Calculated properties

At the GGA-PBEsol level, HfZr2TiO8 (space group Cmm2) shows an average volume per atom of 12.0 Å3/atom.
According to r2SCAN+D3(BJ)-ATM, Mg3ZnSnSiO8 (space group R3m) has an average volume per atom of 10.4 Å3/atom.
At the GGA-PBEsol level, dimagnesium silicate (space group Fd-3m) shows an average volume per atom of 9.4 Å3/atom. Experimentally, it has a volume of 9.36 Å³/atom (diffraction).
At the rigid-ion Morse (force field) level, SnGeO4 (space group Cmmm) shows an average volume per atom of 10.6 Å3/atom.
At the rev-vdW-DF2 level, BiSb3S6 (space group Cm) shows an average volume per atom of 24.9 Å3/atom.
According to GGA-PBEsol, rock-salt hafnium mononitride has an average volume per atom of 11.3 Å3/atom. When it is measured, the volume is 11.53 Å³/atom (diffraction).
According to GGA-PBE, InGaMgO4 (space group R3m) has an average volume per atom of 12.1 Å3/atom.
At the GGA-PBEsol level, PtNiGe2 (space group P2_1/c) shows an average volume per atom of 14.6 Å3/atom.
At the PET-OMAD-S (machine-learned potential) level, WSnTe3Se (space group C2/m) (remark: doubtful: it relaxed to a cell whose proportions differ from the given one's by over 8%) shows an average volume per atom of 30.7 Å3/atom.
According to GGA-PBEsol, Ca2SbBr (space group P-6m2) has an average volume per atom of 36.6 Å3/atom.
At the PET-OMat-S (machine-learned potential) level, In4AlP3As2 (space group R3m) shows an average volume per atom of 26.4 Å3/atom.
At the GGA-PBEsol level, V2WTa3C6 (space group P-6) shows an average volume per atom of 10.8 Å3/atom.
According to LDA, Ge2Sb2Se2Te3 (space group Cm) has an average volume per atom of 27.6 Å3/atom.
According to GGA-PBEsol, YFe2Si2 (space group I4/mmm) has an average volume per atom of 14.6 Å3/atom.
At the GGA-PBE level, tantalum mononitride (space group P6_3/mmc) shows an average volume per atom of 10.9 Å3/atom. Experiment gives TaN (P63/mmc) a volume of 9.89 Å³/atom (diffraction).
According to PET-OMat-S (machine-learned potential), cerium monosilicide (space group Pnma) has an average volume per atom of 23.3 Å3/atom. When CeSi (Pnma) is measured, the volume is 24.42 Å³/atom (diffraction).